DFT results

r²SCAN predicts that tetragonal NaAgO [I4/mmm, No. 139] has a volume of 17.0 Å³ per atom. Experimentally, it has a volume of 17.43 Å³/atom (diffraction).

r²SCAN gives Gd2IrGe [Amm2] a volume of 22.7 Å³ per atom.

r²SCAN+rVV10 predicts that tetragonal AcZn$_2$GeSi [P4/nmm, No. 129] has a volume of 20.1 Å³ per atom.

r²SCAN+rVV10 gives tetragonal Ag$_8$Ge [I4/mmm, No. 139] a volume of 17.0 Å³ per atom.